{"formula": "LiAgTa2O6", "sg": "No. 146", "xc": "MACE-MPA-0 (machine-learned potential)", "elastic stiffness coefficient c44 [GPa]": 57.70}
{"formula": "Ge3C", "sg": "No. 156", "xc": "GFN1-xTB (tight binding)", "elastic stiffness coefficient c44 [GPa]": 34.13, "VRH Poisson's ratio": 0.351, "HV (empirical estimate) [GPa]": 4.742, "longitudinal sound velocity vl (polycrystalline) [km/s]": 5.155, "polycrystalline transverse sound velocity [km/s]": 2.471, "Debye characteristic temperature from elastic data [K]": 312.5}
{"formula": "Al5PAs4", "sg": "No. 160", "xc": "GFN1-xTB (tight binding)", "elastic stiffness coefficient c44 [GPa]": 25.30, "VRH Poisson's ratio": 0.310, "HV (empirical estimate) [GPa]": 4.448, "longitudinal sound velocity vl (polycrystalline) [km/s]": 5.465, "polycrystalline transverse sound velocity [km/s]": 2.868, "Debye characteristic temperature from elastic data [K]": 343.0}
{"formula": "Fe3CoPtNi", "sg": "No. 99", "xc": "MACE-MPA-0 (machine-learned potential)", "elastic stiffness coefficient c44 [GPa]": 109.9, "VRH Poisson's ratio": 0.324, "longitudinal sound velocity vl (polycrystalline) [km/s]": 5.143, "polycrystalline transverse sound velocity [km/s]": 2.626, "Debye characteristic temperature from elastic data [K]": 377.2}
{"formula": "GeSi7C8", "sg": "No. 160", "xc": "SevenNet-0 (machine-learned potential)", "elastic stiffness coefficient c44 [GPa]": 102.2, "VRH Poisson's ratio": 0.259, "HV (empirical estimate) [GPa]": 17.67, "longitudinal sound velocity vl (polycrystalline) [km/s]": 10.07, "polycrystalline transverse sound velocity [km/s]": 5.749, "Debye characteristic temperature from elastic data [K]": 863.0}
{"formula": "ScInGa2O6", "sg": "No. 146", "case": "R3 configuration, 50% heteroatomic pairs", "xc": "MACE-MPA-0 (machine-learned potential)", "elastic stiffness coefficient c44 [GPa]": 65.75, "highest Γ-point phonon frequency of the simulation cell [cm-1]": 650.1, "relative energy vs. the R3 ordering with 54% heteroatomic pairs [meV per atom]": -2.190, "VRH Poisson's ratio": 0.327, "longitudinal sound velocity vl (polycrystalline) [km/s]": 6.809, "polycrystalline transverse sound velocity [km/s]": 3.452}
{"formula": "CdHg7S6Te2", "sg": "P3m1", "xc": "Stillinger-Weber (force field)", "elastic stiffness coefficient c44 [GPa]": 19.57}
{"formula": "CdHgTe2", "sg": "P-4m2", "xc": "LDA", "elastic stiffness coefficient c44 [GPa]": 21.97, "VRH Poisson's ratio": 0.353, "longitudinal sound velocity vl (polycrystalline) [km/s]": 3.071, "polycrystalline transverse sound velocity [km/s]": 1.463, "Debye characteristic temperature from elastic data [K]": 152.9}
{"formula": "Ca2CoVO6", "sg": "No. 123", "xc": "SevenNet-0 (machine-learned potential)", "elastic stiffness coefficient c44 [GPa]": 60.59}
{"formula": "Ba2InVO6", "sg": "No. 123", "xc": "PET-OMAD-S (machine-learned potential)", "elastic stiffness coefficient c44 [GPa]": 72.68}
{"formula": "NbTaCo6", "sg": "No. 123", "xc": "SevenNet-l3i5 (machine-learned potential)", "elastic stiffness coefficient c44 [GPa]": 82.49, "VRH Poisson's ratio": 0.364, "longitudinal sound velocity vl (polycrystalline) [km/s]": 5.491, "polycrystalline transverse sound velocity [km/s]": 2.540, "Debye characteristic temperature from elastic data [K]": 371.0}
{"formula": "TiCrC", "sg": "P3m1", "xc": "SevenNet-0 (machine-learned potential)", "elastic stiffness coefficient c44 [GPa]": 65.93, "VRH Poisson's ratio": 0.234, "longitudinal sound velocity vl (polycrystalline) [km/s]": 6.606, "polycrystalline transverse sound velocity [km/s]": 3.895, "Debye characteristic temperature from elastic data [K]": 569.0}
{"formula": "HfSiC2", "sg": "No. 156", "xc": "MACE-MPA-0 (machine-learned potential)", "elastic stiffness coefficient c44 [GPa]": 1.35}
{"formula": "BaCaMg2O4", "sg": "No. 123", "xc": "MACE-MPA-0 (machine-learned potential)", "elastic stiffness coefficient c44 [GPa]": 10.22}
{"formula": "SnGe", "sg": "No. 164", "xc": "PET-MAD-S 1.6 (machine-learned potential)", "elastic stiffness coefficient c44 [GPa]": 19.72, "VRH Poisson's ratio": 0.303, "HV (empirical estimate) [GPa]": 3.253, "longitudinal sound velocity vl (polycrystalline) [km/s]": 3.758, "polycrystalline transverse sound velocity [km/s]": 1.999, "Debye characteristic temperature from elastic data [K]": 215.3}
{"formula": "BAlAsBi", "sg": "No. 160", "xc": "PET-OMat-S (machine-learned potential)", "elastic stiffness coefficient c44 [GPa]": 35.58}
{"formula": "In2GaAs3", "sg": "No. 156", "case": "with the lattice vectors of In2GaP3", "xc": "PET-OMat-S (machine-learned potential)", "elastic stiffness coefficient c44 [GPa]": 22.24}
{"formula": "hexagonal lutetium oxide", "xc": "GGA-PBE", "elastic stiffness coefficient c44 [GPa]": 85.72}
{"formula": "hexagonal germanium dioxide", "xc": "rigid-ion Morse (force field)", "elastic stiffness coefficient c44 [GPa]": 19.76, "measured": "C44 = 37 GPa (single crystal, Brillouin scattering)"}
{"formula": "WMoTe4", "sg": "No. 187", "xc": "PET-MAD-S 1.6+D3(BJ) (machine-learned potential)", "elastic stiffness coefficient c44 [GPa]": 7.45, "VRH Poisson's ratio": 0.252}
{"formula": "Co3Pt2Pd3", "sg": "P4mm", "xc": "PET-OMat-S (machine-learned potential)", "elastic stiffness coefficient c44 [GPa]": 95.76, "VRH Poisson's ratio": 0.307, "longitudinal sound velocity vl (polycrystalline) [km/s]": 4.529, "polycrystalline transverse sound velocity [km/s]": 2.388, "Debye characteristic temperature from elastic data [K]": 331.0}
{"formula": "HfMoN2", "sg": "P-3m1", "xc": "PET-OMAD-S (machine-learned potential)", "elastic stiffness coefficient c44 [GPa]": 182.8, "VRH Poisson's ratio": 0.273, "longitudinal sound velocity vl (polycrystalline) [km/s]": 6.448, "polycrystalline transverse sound velocity [km/s]": 3.605, "Debye characteristic temperature from elastic data [K]": 541.8}
{"formula": "Ga4P2AsSb", "sg": "No. 160", "case": "with the lattice vectors of In4P2AsSb", "xc": "GGA-PBEsol", "remark": "doubtful", "elastic stiffness coefficient c44 [GPa]": 25.45, "VRH Poisson's ratio": 0.075, "longitudinal sound velocity vl (polycrystalline) [km/s]": 3.540, "polycrystalline transverse sound velocity [km/s]": 2.400, "Debye characteristic temperature from elastic data [K]": 255.8}
{"formula": "cubic CsPbCl3", "sg": "Pm-3m", "xc": "LDA", "elastic stiffness coefficient c44 [GPa]": 4.33, "VRH Poisson's ratio": 0.338, "longitudinal sound velocity vl (polycrystalline) [km/s]": 3.156, "polycrystalline transverse sound velocity [km/s]": 1.563, "Debye characteristic temperature from elastic data [K]": 162.2, "measured": "C44 = 5.04 GPa (by ultrasound), Poisson's ratio = 0.373 (cubic perovskite, single crystal, 323 K, isotropic Hill average from single-crystal elastic constants, ultrasonic pulse), longitudinal speed of sound = 2.594 km/s (cubic perovskite, single crystal, 323 K, isotropic Hill average from single-crystal elastic constants, ultrasonic pulse), transverse speed of sound = 1.166 km/s (cubic perovskite, single crystal, 323 K, isotropic Hill average from single-crystal elastic constants, ultrasonic pulse), Debye temperature = 119 K (cubic perovskite, 323 K, from elastic constants, from Hill average velocities, pulse ultrasonic elastic constants)"}
{"formula": "Pt8In2Te", "sg": "No. 123", "xc": "MACE-MPA-0 (machine-learned potential)", "elastic stiffness coefficient c44 [GPa]": 48.52}
{"formula": "Eu2CoAg", "sg": "P4/mmm", "xc": "PET-OMat-S (machine-learned potential)", "elastic stiffness coefficient c44 [GPa]": 21.27, "VRH Poisson's ratio": 0.299, "longitudinal sound velocity vl (polycrystalline) [km/s]": 2.813, "polycrystalline transverse sound velocity [km/s]": 1.505, "Debye characteristic temperature from elastic data [K]": 173.1}
{"formula": "In8P7As", "sg": "R3", "xc": "GFN1-xTB (tight binding)", "elastic stiffness coefficient c44 [GPa]": 25.27, "VRH Poisson's ratio": 0.324, "HV (empirical estimate) [GPa]": 4.006, "longitudinal sound velocity vl (polycrystalline) [km/s]": 4.397, "polycrystalline transverse sound velocity [km/s]": 2.242, "Debye characteristic temperature from elastic data [K]": 260.0}
{"formula": "Sc2YAlO6", "sg": "No. 146", "xc": "SevenNet-l3i5 (machine-learned potential)", "elastic stiffness coefficient c44 [GPa]": 77.31, "VRH Poisson's ratio": 0.298, "longitudinal sound velocity vl (polycrystalline) [km/s]": 7.802, "polycrystalline transverse sound velocity [km/s]": 4.188, "Debye characteristic temperature from elastic data [K]": 615.2}
{"formula": "LaAuSi", "sg": "No. 109", "xc": "SevenNet-0 (machine-learned potential)", "elastic stiffness coefficient c44 [GPa]": 20.81, "VRH Poisson's ratio": 0.392, "longitudinal sound velocity vl (polycrystalline) [km/s]": 3.692, "polycrystalline transverse sound velocity [km/s]": 1.556, "Debye characteristic temperature from elastic data [K]": 182.9}
{"formula": "Li2Ca2Mg2O5", "sg": "No. 164", "xc": "MACE-MPA-0 (machine-learned potential)", "elastic stiffness coefficient c44 [GPa]": 86.00}
{"formula": "Co8GeSi7", "sg": "No. 146", "xc": "MACE-MPA-0 (machine-learned potential)", "elastic stiffness coefficient c44 [GPa]": 122.6}
{"formula": "Ga4TeSe2S", "sg": "R3m", "xc": "PET-OMat-S+D3(BJ) (machine-learned potential)", "elastic stiffness coefficient c44 [GPa]": 10.64, "VRH Poisson's ratio": 0.243}